DFT results

yttrium scandate (YScO3) (R-3)
functional: PBE0
computed energy band gap: 6.97 eV
measured: YScO3 (phase not stated): band gap 5.8 eV (film, co-sputtered on Ge)

Ga3P2As (P3m1), +1.8% [1-100]/[0001] shear strain
functional: PW91
computed energy band gap: 1.23 eV

Ga2InBN4 (P3m1), P = 8 GPa
functional: GW (G0W0 from PBEsol)
computed energy band gap: 1.92 eV

TiSSe, sheet, on the lattice of HfSSe
functional: PBEsol
computed energy band gap: 0.24 eV

ordered W0.5Mo0.5N (P6_3/mmc), -1.5% (0001) biaxial strain
functional: r2SCAN
computed energy band gap: 0.00 eV

potassium telluride (K2Te) (Fm-3m), P = 3 GPa
functional: r2SCAN+D3(BJ)
computed energy band gap: 3.00 eV

ordered CdS0.5Se0.5 (Cm)
functional: PBE
computed energy band gap: 0.80 eV

Mg2Na2CS (P4mm), +0.75% (001) biaxial strain
functional: PW91
computed energy band gap: 0.65 eV

Ni3Ta (Pmmn), under uniaxial strain of +1% in the [001] direction
functional: PBEsol
computed energy band gap: 0.00 eV

KCa4AsO3 (P-6m2), -2% biaxial strain in the (10-10) plane
functional: HSE06@PBE
computed energy band gap: 2.04 eV

thiospinel Ir2CuS4
functional: SCAN
computed energy band gap: 0.00 eV
measured: Ir2CuS4 (triclinic charge-ordered low-temperature phase, P-1): band gap 0.15 eV (single crystal, infrared reflectance)

Al3B3N4As2 (P3m1), P = 1.5 GPa
functional: r2SCAN+D3(BJ)
computed energy band gap: 0.00 eV

silver nitrate (AgNO3) (R3c)
functional: PBE0@PBE
computed energy band gap: 4.05 eV

VSeO4 (P21/c), spins ferromagnetic
functional: r2SCAN
remark: doubtful
computed energy band gap: 1.27 eV

HfMo2N3 (C2/m), +2.4% biaxial strain in the (010) plane
functional: PBEsol
computed energy band gap: 0.00 eV

LiNbO3 (P4/mbm)
functional: RPBE
computed energy band gap: 1.75 eV
measured: LiNbO3 (R3c): optical gap 3.81 eV (powder, direct allowed Tauc fit, UV-Visible Tauc plot)